Calculated properties

Q: What does DFT-PBEsol give for rock-salt titanium carbide (at a pressure of 5 GPa)?
A: The volume is 9.7 Å³/atom.
Experiment gives TiC (Fm-3m) at ambient pressure a volume of 10.13 Å³/atom (diffraction).

Task: estimate the DFT-PBEsol result for LaPd2Ga3 (P6/mmm).
Answer: volume 17.9 Å³/atom
In experiments on it, the volume is 18.29 Å³/atom (diffraction).

Q: What does MACE-MPA-0 (machine-learned potential) give for CdHgZn2S4 (P3m1) (at a pressure of 4 GPa)?
A: The volume is 22.0 Å³/atom.

Task: estimate the DFT-PBEsol result for Ga6PN5 (P31m).
Answer: volume 12.6 Å³/atom

Task: estimate the PET-OMat-S (machine-learned potential) result for BaCaVO4 (I4mm) (-1.5% biaxial strain in the (100) plane).
Answer: volume 14.2 Å³/atom

Q: What does MACE-MPA-0 (machine-learned potential) give for Cd2HgZn3Te6 (P3m1) (ordered P3m1 structure with 20% unlike-atom pairs)?
A: The volume is 33.2 Å³/atom.

Q: What does MACE-MPA-0 (machine-learned potential) give for Na4RuIrO6 (C2) (at a pressure of 4 GPa)?
A: The volume is 11.3 Å³/atom.

Task: estimate the DFT-PBE result for alpha-tungsten disilicide ((001) in-plane biaxial strain of -2.4%).
Answer: volume 13.2 Å³/atom
Experiment gives unstrained WSi2 (I4/mmm) a volume of 13.48 Å³/atom (diffraction).

Task: estimate the PET-OMAD-S (machine-learned potential) result for Zr2HfCN2 (P3m1).
Answer: volume 12.0 Å³/atom

Q: What does DFT-r2SCAN give for wurtzite boron nitride?
A: The volume is 5.9 Å³/atom.
Experiment gives BN (F-43m) a volume of 5.91 Å³/atom (diffraction).

Task: estimate the PBE+D3(BJ) result for Nb3ReS4Se4 (P3m1).
Answer: volume 19.5 Å³/atom

Q: What does DFT (LDA) give for Cu2AlGaO4 (P-3m1)?
A: The volume is 10.2 Å³/atom.

Q: What does DFT-PBEsol give for NbPt2Se4Te2 (C2/m)?
A: The volume is 23.0 Å³/atom.

Q: What does DFT-PBE give for Sc2CO (P-6m2)?
A: The volume is 14.1 Å³/atom.

Task: estimate the DFT-PBEsol result for BaPbHf2O6 (Pm).
Answer: volume 14.2 Å³/atom

Q: What does SCAN give for Zr2Ni (I4/mcm)?
A: The volume is 18.1 Å³/atom.
Experimentally, it has a volume of 18.47 Å³/atom (diffraction).

Q: What does EAM (force field) give for hcp Cu (P63/mmc)?
A: The volume is 12.0 Å³/atom.
As measured, Cu (Fm-3m) has a volume of 11.83 Å³/atom (diffraction).

Task: estimate the DFT-PBE result for ZrSi (zirconium monosilicide) (Cmmm).
Answer: volume 18.2 Å³/atom
In experiments on ZrSi (Cmcm), the volume is 17.49 Å³/atom (diffraction).

Task: estimate the PET-OMat-S (machine-learned potential) result for HfZr2VN4 (Pmm2) (-1.2% uniaxial strain along [010]).
Answer: volume 11.3 Å³/atom

Q: What does DFT (LDA) give for TiMoAl6 (P4/mmm)?
A: The volume is 14.5 Å³/atom.

Task: estimate the GFN1-xTB (tight binding) result for GeSiC2 (R3m) (at 1.5 GPa).
Answer: volume 12.8 Å³/atom

Task: estimate the DFT (LDA) result for ordered Mg0.5Zn0.5Se (P3m1) (ordered P3m1 structure with 25% unlike-atom pairs).
Answer: volume 23.5 Å³/atom

Task: estimate the PET-OMAD-S (machine-learned potential) result for HfZrTi2N4 (R3m) (+2% biaxial strain in the (0001) plane).
Answer: volume 10.7 Å³/atom

Q: What does PBE+D3(BJ) give for HfPtSe4 (P2/m) ((100) in-plane biaxial strain of +0.8%)?
A: The volume is 22.6 Å³/atom.

Task: estimate the DFT-PBEsol result for NiSb (nickel antimonide) (Fm-3m).
Answer: volume 17.7 Å³/atom
When NiSb (P63/mmc) is measured, the volume is 17.28 Å³/atom (diffraction).

Q: What does DFT (LDA) give for Ga4Br7 (R-3m)?
A: The volume is 28.6 Å³/atom.

Task: estimate the DFT-PBE result for NaYAsBr (R3m) ((0001) in-plane biaxial strain of -2%).
Answer: volume 27.3 Å³/atom

Task: estimate the DFT-PBEsol result for Mn5FeSn2 (Amm2) (at a pressure of 15 GPa).
Answer: volume 12.3 Å³/atom

Task: estimate the DFT-r2SCAN result for YTe (yttrium monotelluride) (P-6m2).
Answer: volume 29.6 Å³/atom
In the lab, YTe (Fm-3m) shows a volume of 28.30 Å³/atom (diffraction).

Task: estimate the SevenNet-l3i5 (machine-learned potential) result for BaCdSb2 (I4/mmm).
Answer: volume 33.1 Å³/atom

Q: What does DFT-PBE give for Pb2BiTaO6 (Fm-3m)?
A: The volume is 15.9 Å³/atom.

Q: What does DFT (LDA) give for SnSiO4 (Pmn21)?
A: The volume is 9.8 Å³/atom.